First-principles data

wurtzite BeTe by HSE06 -> calculated min. direct gap 3.53 eV, calculated band gap including spin-orbit coupling 2.59 eV, calculated direct band gap with SOC 3.21 eV; vs observed: BeTe (F-43m): smallest direct gap = 4.1 eV (298 K); BeTe (zincblende, F-43m): band gap = 2.7 eV
Mn2Pd2PtCu2 in C2/m by r2SCAN -> worst-axis ρ0λ 31.0 ×10⁻¹⁶ Ω m²